Formula & Symmetry & System & experiment & Theory & Result \\
\hline
Zr2HfN3 & I4/mmm & - & - & r²SCAN & ΔH_f -1.93 eV atom⁻¹ \\
W2TaMo & P4/mmm & - & - & r²SCAN & calculated energy gap 0.00 eV \\
AlBN2 & P-4m2 & - & - & GW (G0W0 from PBE) & calculated lowest direct bandgap 4.522 eV \\
B2 RhY & Pm-3m & - & - & PBE & electronic density of states near the Fermi level (within about 0.2 eV) 0.544 states/eV per atom; average band velocity magnitude at E_F 4.858 10⁵ m/s \\
4H-elemental silver & P63/mmc & - & - & PBE+rVV10L & electronic density of states near the Fermi level (within about 0.2 eV) 0.279 states/eV per atom; average band velocity magnitude at E_F 13.45 10⁵ m/s \\
zinc-blende GaSb & F-43m & - & a = 6.096 Å (zincblende, 298 K), density = 5.6137 g/cm³ (single crystal, 298 K) & PBEsol & lattice parameter along the a axis 6.112 angstrom; D_calc 5.570 g cm⁻³; average nearest-neighbour interatomic distance 2.647 angstrom \\
cadmium telluride (CdTe) & - & (001) in-plane biaxial strain of -1.2% & unstrained CdTe (F-43m): volume = 34.01 Å³/atom (diffraction) & PBEsol & mean atomic volume 33.9 A^3/atom \\
alpha-cesium chloride & - & - & band gap = 8.3 eV (CsCl type, mostly low-temperature values) & AM05 & calculated lowest direct bandgap 5.230 eV \\
RhCuO2 & R-3m & - & - & PBEsol & lowest zone-centre optic mode frequency (negative when imaginary) 60.59 cm-1 \\
ruthenium oxide (RuO2) & P42/mnm & -0.5% [001] uniaxial strain & unstrained RuO2 (P42/mnm): volume = 10.46 Å³/atom (diffraction) & LDA & mean atomic volume 10.1 A^3/atom \\
antifluorite Rb2Se & Fm-3m & -1.5% biaxial strain in the (001) plane & - & PBEsol & CBM effective mass 0.31 m_e \\
wurtzite MgTe & P63mc & - & volume = 32.42 Å³/atom (diffraction) & PET-OMAD-S (machine-learned potential) & mean atomic volume 33.3 A^3/atom \\